Calculated properties

When NaAlSeS (Ima2) is calculated with r2SCAN+rVV10, the computed minimum direct energy gap is 3.71 eV.

We ran HSE on YAuS₂ (#113) and found that its computed minimum direct energy gap is 1.43 eV.

We ran HSE on SeOF₂ (#29) and found that its computed minimum direct energy gap is 5.75 eV.

We ran HSE on CsLa2CuTeSe3 (Cmcm) and found that its computed minimum direct energy gap is 2.08 eV.

We ran HSE on rhombohedral LaAlO₃ and found that its computed minimum direct energy gap is 5.34 eV. In experiments on it, the band gap is 5.6 eV (single crystal, optical measurement).

We ran HSE on hexagonal antiperovskite Ba₃SbN and found that its computed minimum direct energy gap is 1.43 eV.

When Sr₃WO₄F₄ (#121) is calculated with HSE, the computed minimum direct energy gap is 6.91 eV.

We ran HSE on CaB₂S₄ (#82) and found that its computed minimum direct energy gap is 4.66 eV.

We ran r2SCANh on wurtzite AlN (#186) and found that its computed minimum direct energy gap is 5.67 eV and its mass per unit volume is 3.29 g/cm^3. Measurements on it find a band gap of 6.2 eV (2H, 300 K) and a density of 3.25 g/cm³ (hexagonal, 293 K).

We ran HSE on HoO(IO₃) (#29) (remark: 4f levels left out) and found that its computed minimum direct energy gap is 4.12 eV.

When Rb₂SnF₆ (#164) is calculated with HSE, the computed minimum direct energy gap is 7.93 eV.

We ran HSE on LiMgN (F-43m) and found that its computed minimum direct energy gap is 3.65 eV. Experiment gives LiMgN (alloy, Fm-3m) a band gap of 3.2 eV (photoacoustic spectroscopy).

When Sb₂(AsO₄)(PO₄) (#2) is calculated with r²SCAN, the computed minimum direct energy gap is 4.32 eV.

We ran HSE on SrAl₂Sb₂O₇ (#155) and found that its computed minimum direct energy gap is 4.71 eV.

We ran HSE on KTlCl₂ (#139) and found that its computed minimum direct energy gap is 4.34 eV.

When LiBH4 (F-43m) is calculated with HSE, the computed minimum direct energy gap is 8.53 eV.

We ran HSE on SrScSiH (#187) and found that its computed minimum direct energy gap is 0.84 eV, its mass per unit volume is 3.23 g/cm^3 and its E_hull (compound itself excluded from the hull) is 168 meV atom⁻¹.

We ran HSE on HgXe₃ (#194) and found that its computed minimum direct energy gap is 5.05 eV.

We ran HSE on NaGeSbTe₃ (#156) and found that its computed minimum direct energy gap is 1.36 eV.

When alpha-SnSe (Pnma) is calculated with HSE, the computed minimum direct energy gap is 1.10 eV. Experimentally, SnSe (Pnma) has a smallest direct gap of 1.07 eV (orthorhombic (GeS-type, Pnma), single crystal, 20 K, photoreflectance).

When Na₂ThSb₂ (#164) is calculated with HSE, the computed minimum direct energy gap is 1.60 eV.

When (HF)(ClF) (#36) is calculated with HSE, the computed minimum direct energy gap is 4.75 eV.

When LiGeBr₃ (#33) is calculated with HSE, the computed minimum direct energy gap is 3.85 eV.

When Ge₂SeS (#26) is calculated with HSE, the computed minimum direct energy gap is 1.68 eV. Measurements on Ge2SeS (alloy, Pnma) find a smallest direct gap of 1.38 eV (polarised absorption and photoreflectance).

When KNaAg₂Cl₄ (#65) is calculated with HSE, the computed minimum direct energy gap is 2.92 eV.

We ran HSE on CsGeF₃ (#160) and found that its computed minimum direct energy gap is 5.03 eV.

We ran HSE on Li₅NBr₂ (#71) and found that its computed minimum direct energy gap is 3.55 eV.

When RbTaO₃ (#160) is calculated with HSE, the computed minimum direct energy gap is 4.51 eV and the computed band gap in the presence of spin-orbit coupling is 3.78 eV.

When La₂SnS₅ (#55) is calculated with r²SCAN, the computed minimum direct energy gap is 0.31 eV.

When BiCuSe₂ (#166) is calculated with HSE, the computed minimum direct energy gap is 1.02 eV.

When AsP₇ (#8) is calculated with HSE, the computed minimum direct energy gap is 0.11 eV.

We ran HSE on Na2InNbS4 (I-42m) and found that its computed minimum direct energy gap is 2.08 eV.